{"compound": "Ca₂LaFeO₆", "space_group": "R3̄", "method": "DFT-PBE", "crystal density [g/cm^3]": 4.556, "mean nearest-neighbour distance [angstrom]": 2.035, "lattice parameter along the a axis [angstrom]": 5.869, "c [angstrom]": 13.59, "mean Ca-site bond distance (CN = 6) [angstrom]": 2.422}
{"compound": "MoTiS4", "space_group": "Cmmm", "method": "DFT-r2SCAN", "crystal density [g/cm^3]": 3.949, "mean nearest-neighbour distance [angstrom]": 2.369, "lattice parameter along the a axis [angstrom]": 8.229, "lattice constant b [angstrom]": 8.374, "c [angstrom]": 3.320, "mean Ti-site bond distance (CN = 6) [angstrom]": 2.403}
{"compound": "Cu", "space_group": "Fm-3m", "method": "DFT-PBEsol", "crystal density [g/cm^3]": 9.337, "mean nearest-neighbour distance [angstrom]": 2.519, "lattice parameter along the a axis [angstrom]": 3.562, "mean Cu-site bond distance (CN = 12) [angstrom]": 2.519, "observed": "density = 8.93 g/cm³ (fcc), a = 3.608 Å (fcc, polycrystal, electrodeposited, 99.8% pure)"}
{"compound": "ordered In₀.₅AlGa₀.₅Se₃", "space_group": "R3", "method": "DFT (LDA)", "crystal density [g/cm^3]": 5.555, "mean nearest-neighbour distance [angstrom]": 2.524, "lattice parameter along the a axis [angstrom]": 6.495, "c [angstrom]": 17.49, "average distance from the Se site to its first coordination shell [angstrom]": 2.570}
{"compound": "ZrPdSn", "space_group": "F-43m", "method": "DFT-PBEsol", "crystal density [g/cm^3]": 8.363, "mean nearest-neighbour distance [angstrom]": 2.732, "lattice parameter along the a axis [angstrom]": 6.310, "mean Pd-site bond distance (CN = 8) [angstrom]": 2.732, "observed": "density = 8.32 g/cm³ (AgAsMg type, powder, X-ray density), a = 6.321 Å (diffraction)"}
{"compound": "Li₂AuSb", "space_group": "F4̄3m", "method": "DFT-PBEsol", "crystal density [g/cm^3]": 8.018, "mean nearest-neighbour distance [angstrom]": 2.818, "lattice parameter along the a axis [angstrom]": 6.507, "mean Au-site bond distance (CN = 8) [angstrom]": 2.818, "observed": "a = 6.441 Å (ordered Zintl phase)"}
{"compound": "1T-HfSe₂", "space_group": "P3̄m1", "method": "rev-vdW-DF2", "crystal density [g/cm^3]": 7.495, "mean nearest-neighbour distance [angstrom]": 2.674, "lattice parameter along the a axis [angstrom]": 3.734, "c [angstrom]": 6.171, "mean Hf-site bond distance (CN = 6) [angstrom]": 2.674, "observed": "density = 7.46 g/cm³, a = 3.76 Å (1T, single crystal, 20 K, electron diffraction in EELS spectrometer)"}
{"compound": "TaMoS₃Se", "space_group": "P3m1", "method": "PBE+D3(BJ)", "crystal density [g/cm^3]": 6.704, "mean nearest-neighbour distance [angstrom]": 2.455, "lattice parameter along the a axis [angstrom]": 3.257, "c [angstrom]": 12.19, "mean Mo-site bond distance (CN = 6) [angstrom]": 2.424}
{"compound": "Ga₃As₂Sb", "space_group": "I4̄m2", "method": "DFT-PBEsol", "crystal density [g/cm^3]": 5.363, "mean nearest-neighbour distance [angstrom]": 2.508, "lattice parameter along the a axis [angstrom]": 4.132, "mean Ga-site bond distance (CN = 4) [angstrom]": 2.527}
{"compound": "Sn3C2Ge", "space_group": "P3m1", "method": "DFT-r2SCAN", "crystal density [g/cm^3]": 6.108, "mean nearest-neighbour distance [angstrom]": 2.317, "lattice parameter along the a axis [angstrom]": 3.603, "c [angstrom]": 21.90, "average distance from the Sn site to its first coordination shell [angstrom]": 2.349}
{"compound": "PdIrSi₂", "space_group": "Pmm2", "method": "DFT-PBEsol", "crystal density [g/cm^3]": 10.78, "mean nearest-neighbour distance [angstrom]": 2.448, "lattice parameter along the a axis [angstrom]": 2.980, "lattice constant b [angstrom]": 3.624, "c [angstrom]": 15.18, "mean Ir-site bond distance (CN = 10) [angstrom]": 2.684}
{"compound": "HfSnSi₂O₈", "space_group": "Pmmm", "method": "DFT-PBEsol", "crystal density [g/cm^3]": 6.643, "mean nearest-neighbour distance [angstrom]": 1.844}
{"compound": "GaAlNP", "space_group": "R3m", "method": "DFT-PBE", "crystal density [g/cm^3]": 3.689, "mean nearest-neighbour distance [angstrom]": 2.050, "lattice parameter along the a axis [angstrom]": 3.550, "c [angstrom]": 17.53, "mean P-site bond distance (CN = 4) [angstrom]": 2.300}
{"compound": "HfMoS4", "space_group": "P-6m2", "method": "PBE+D3(BJ)", "crystal density [g/cm^3]": 5.790, "mean nearest-neighbour distance [angstrom]": 2.478, "lattice parameter along the a axis [angstrom]": 3.329, "c [angstrom]": 12.03, "mean Hf-site bond distance (CN = 6) [angstrom]": 2.513}
{"compound": "HfCr2CN2", "space_group": "P-3m1", "system": "at 2 GPa", "method": "DFT-PBEsol", "remark": "doubtful", "crystal density [g/cm^3]": 8.175, "mean nearest-neighbour distance [angstrom]": 1.934, "mean Cr-site bond distance (CN = 4) [angstrom]": 1.941}
{"compound": "EuAg3Hg2", "space_group": "Cmmm", "method": "DFT-PBEsol", "crystal density [g/cm^3]": 11.09, "mean nearest-neighbour distance [angstrom]": 2.885, "lattice parameter along the a axis [angstrom]": 5.835, "lattice constant b [angstrom]": 9.678, "c [angstrom]": 4.650, "mean Hg-site bond distance (CN = 8) [angstrom]": 2.877}
{"compound": "Ti₃TaO₈", "space_group": "Immm", "method": "DFT-PBEsol", "crystal density [g/cm^3]": 5.814, "mean nearest-neighbour distance [angstrom]": 1.970, "lattice parameter along the a axis [angstrom]": 5.951, "lattice constant b [angstrom]": 6.563, "c [angstrom]": 6.618, "mean Ta-site bond distance (CN = 6) [angstrom]": 1.990}
{"compound": "TiP", "space_group": "P6₃/mmc", "method": "DFT (LDA)", "crystal density [g/cm^3]": 4.352, "mean nearest-neighbour distance [angstrom]": 2.470, "lattice parameter along the a axis [angstrom]": 3.425, "c [angstrom]": 5.924, "mean Ti-site bond distance (CN = 6) [angstrom]": 2.470, "observed": "TiP (hexagonal, P63/mmc): density = 4.08 g/cm³ (298 K)"}
{"compound": "RbH₈ScN₄", "space_group": "P4/n", "method": "DFT-PBEsol", "crystal density [g/cm^3]": 2.202, "mean nearest-neighbour distance [angstrom]": 1.243, "lattice parameter along the a axis [angstrom]": 7.499, "c [angstrom]": 5.218, "mean Sc-site bond distance (CN = 4) [angstrom]": 2.058}
{"compound": "LaMnFe", "space_group": "Imma", "method": "DFT-PBE", "crystal density [g/cm^3]": 7.825, "mean nearest-neighbour distance [angstrom]": 2.780, "lattice parameter along the a axis [angstrom]": 5.217, "lattice constant b [angstrom]": 5.415, "c [angstrom]": 7.502, "mean Fe-site bond distance (CN = 12) [angstrom]": 2.885}
{"compound": "W₂CAl", "space_group": "R3̄m", "method": "DFT-r2SCAN", "crystal density [g/cm^3]": 12.82, "mean nearest-neighbour distance [angstrom]": 2.309, "lattice parameter along the a axis [angstrom]": 2.909, "c [angstrom]": 21.55, "mean Al-site bond distance (CN = 12) [angstrom]": 2.867}
{"compound": "Mg₄Ta₂Se₉", "space_group": "P3̄c1", "method": "DFT-PBEsol", "crystal density [g/cm^3]": 5.688, "mean nearest-neighbour distance [angstrom]": 2.561, "lattice parameter along the a axis [angstrom]": 6.611, "c [angstrom]": 18.05, "mean Se-site bond distance (CN = 4) [angstrom]": 2.658}
{"compound": "CdSnO₂Se", "space_group": "P4/mmm", "method": "DFT-PBEsol", "crystal density [g/cm^3]": 6.509, "mean nearest-neighbour distance [angstrom]": 2.302, "lattice parameter along the a axis [angstrom]": 3.950, "c [angstrom]": 5.594, "mean Sn-site bond distance (CN = 4) [angstrom]": 1.975}
{"compound": "NbZrCN", "space_group": "R3m", "method": "DFT-r2SCAN", "crystal density [g/cm^3]": 7.429, "mean nearest-neighbour distance [angstrom]": 2.249, "lattice parameter along the a axis [angstrom]": 3.208, "c [angstrom]": 15.81, "mean Nb-site bond distance (CN = 6) [angstrom]": 2.248}
{"compound": "ScAgSn₂O₆", "space_group": "I4̄2m", "method": "DFT-PBEsol", "crystal density [g/cm^3]": 6.684, "mean nearest-neighbour distance [angstrom]": 2.115, "lattice parameter along the a axis [angstrom]": 5.460, "c [angstrom]": 8.103, "mean Sn-site bond distance (CN = 6) [angstrom]": 2.050}
{"compound": "ordered Hf₀.₂₅Zr₀.₇₅Se₂", "space_group": "Pmm2", "method": "DFT-PBE", "crystal density [g/cm^3]": 6.203, "mean nearest-neighbour distance [angstrom]": 2.689, "lattice parameter along the a axis [angstrom]": 4.640, "lattice constant b [angstrom]": 9.284, "c [angstrom]": 6.736, "mean Se-site bond distance (CN = 2) [angstrom]": 2.692}
{"compound": "HfGe3O8", "space_group": "I4/mmm", "method": "DFT-r2SCAN", "crystal density [g/cm^3]": 7.653, "mean nearest-neighbour distance [angstrom]": 2.086, "lattice parameter along the a axis [angstrom]": 4.848, "c [angstrom]": 9.683, "mean Ge-site bond distance (CN = 8) [angstrom]": 2.081}
{"compound": "Ti₃SSe₅", "space_group": "P3m1", "method": "PBE+D3(BJ)", "crystal density [g/cm^3]": 5.252, "mean nearest-neighbour distance [angstrom]": 2.511, "lattice parameter along the a axis [angstrom]": 3.459, "c [angstrom]": 17.41, "mean Ti-site bond distance (CN = 6) [angstrom]": 2.520}
{"compound": "AuAg", "space_group": "P4/mmm", "method": "DFT-PBEsol", "crystal density [g/cm^3]": 15.12, "mean nearest-neighbour distance [angstrom]": 2.856, "lattice parameter along the a axis [angstrom]": 2.856, "c [angstrom]": 4.103, "mean Ag-site bond distance (CN = 12) [angstrom]": 2.871}
{"compound": "ordered In₀.₅Ga₀.₅Sb", "space_group": "P3m1", "method": "DFT-PBEsol", "crystal density [g/cm^3]": 5.628, "mean nearest-neighbour distance [angstrom]": 2.698, "lattice parameter along the a axis [angstrom]": 4.452, "c [angstrom]": 7.358, "mean Sb-site bond distance (CN = 4) [angstrom]": 2.739}
{"compound": "rhombohedral perovskite LaAlO₃", "method": "DFT-PBE", "crystal density [g/cm^3]": 6.373, "mean nearest-neighbour distance [angstrom]": 2.036, "lattice parameter along the a axis [angstrom]": 5.411, "c [angstrom]": 13.19, "mean La-site bond distance (CN = 3) [angstrom]": 2.493, "observed": "density = 6.532 g/cm³ (perovskite, from unit-cell volume), a = 3.79 Å (rhombohedrally distorted perovskite, pseudo-cubic cell)"}
{"compound": "zinc-blende SiC", "method": "rVV10", "crystal density [g/cm^3]": 3.139, "mean nearest-neighbour distance [angstrom]": 1.903, "lattice parameter along the a axis [angstrom]": 4.394, "minimum pair distance r_min around Si sites [angstrom]": 1.903, "observed": "density = 3.18 g/cm³ (β, whiskers), a = 4.35 Å (fcc)"}